GaSeBr (P6₃mc) / r²SCAN with spin-orbit coupling / spin splitting at the top of the valence band with the r2SCAN meta-GGA: 0.000 meV / valence-band-edge Rashba constant calculated with r²SCAN: 0.00 eV Å / r²SCAN spin-splitting energy ΔE at the CBM: 6 meV / Rashba coupling strength αR at the bottom of the conduction band in r2SCAN: 0.35 eV Å / single-axis share of the spin texture at the conduction band minimum in r²SCAN: 50 %
RbTl₂BrCl₂ (P4/mmm) / r²SCAN+rVV10 / mean atomic volume: 29 Å^3/atom
KLi₂Pd₂ (P4/nmm) / r²SCAN, from the optical spectrum / plasma frequency of the conduction electrons: 4.67 eV
Li₄Zn₅Si₃ (Amm2) / r²SCAN+rVV10 / mass per unit volume: 4.35 g/cm3 / cohesive energy Ec: 2.56 eV/atom / DOS at the Fermi level: 0.20 per eV per atom
NaTeOF₅ (P1) / r2SCAN / magnetic moment per atom: 0.0 μB per atom
ZrTc₂ (Fd3̄m) / anisotropic Eliashberg theory in r²SCAN / anisotropic Migdal–Eliashberg critical temperature Tc calculated with r²SCAN: 20.8 K [experiment: ZrTc2 (C14, P63/mmc): superconducting temperature 7.6 K]
MoSI (F4̄3m) / r²SCAN with spin-orbit coupling / bandgap computed using r2SCAN with SOC: 1.05 eV
Y₄NiCu₃Si₄ (P6̄m2) / PBEsol / magnetic moment per atom: 0.0 μB per atom
Zn(ClO₂)₂ (C2) / r2SCAN / enthalpy of formation: -0.3 eV/atom
Sr₅Ta₄O₁₅ (P3̄c1) / r2SCAN / enthalpy of formation: -3.3 eV/atom
B2 NiGa / r2SCAN / mean atomic volume: 12 Å^3/atom [experiment: volume 12.09 Å³/atom (diffraction)]
PtSiSb (P2₁3) / r2SCAN / mean atomic volume: 20 Å^3/atom [experiment: PtSiSb (Pbca): volume 18.99 Å³/atom (diffraction)]